Computed values

DFT (LDA) run on chalcopyrite ZnSnP2 finished: calculated smallest direct gap = 0.657 eV [experiment: band gap 1.45 eV (298 K)]
DFT-HSE06 run on beta-CuCNS (No. 160) finished: calculated smallest direct gap = 3.675 eV [experiment: CuCNS (rhombohedral beta-CuCNS, R3m): smallest direct gap 3.84 eV (film, UV-vis absorption)]
HSE06+D3 run on PF3 (No. 40), under 8 GPa pressure finished: calculated smallest direct gap = 7.412 eV, hole mass (harmonic mean over directions) = 5.093 m_e
WC run on Ga2AlP3 (No. 8), biaxial ε∥ = +2%, (010) plane finished: calculated smallest direct gap = 1.386 eV
PBEsol+D3(BJ) run on Te2O3F2 (P-1), +3.6% uniaxial strain along [100] finished: calculated smallest direct gap = 3.400 eV
r2SCAN+D4 run on Ga2O3 (No. 62), +1.5% axial strain in the [100] direction finished: calculated smallest direct gap = 2.256 eV [experiment: unstrained Ga2O3 (β, C2/m): smallest direct gap 4.9 eV (ARPES)]
HSE06@PBE run on RbAuCl4 (No. 14) finished: calculated smallest direct gap = 2.811 eV
DFT-r2SCAN run on Ag2LaYS4 (No. 119) finished: calculated smallest direct gap = 2.232 eV
DFT-HSE06 run on 15R-ZnS (R3m), +0.75% shear strain between [1-100] and [11-20] finished: calculated smallest direct gap = 3.433 eV [experiment: unstrained ZnS (zincblende, F-43m): band gap 3.7 eV (300 K)]
rev-vdW-DF2 run on MgGeO3 (No. 11), +1.5% axial strain in the [010] direction finished: calculated smallest direct gap = 3.038 eV [experiment: unstrained MgGeO3 (Pbca): optical gap 5.68 eV (polycrystal, 295 K, diffuse reflectance)]
HSEsol run on phenanthrene (C14H10), under 3 GPa pressure finished: calculated smallest direct gap = 3.235 eV
HSEsol run on Al4As3Sb (R3m), +2% uniaxial strain along [0001] finished: calculated smallest direct gap = 1.290 eV, hole mass (harmonic mean over directions) = 0.264 m_e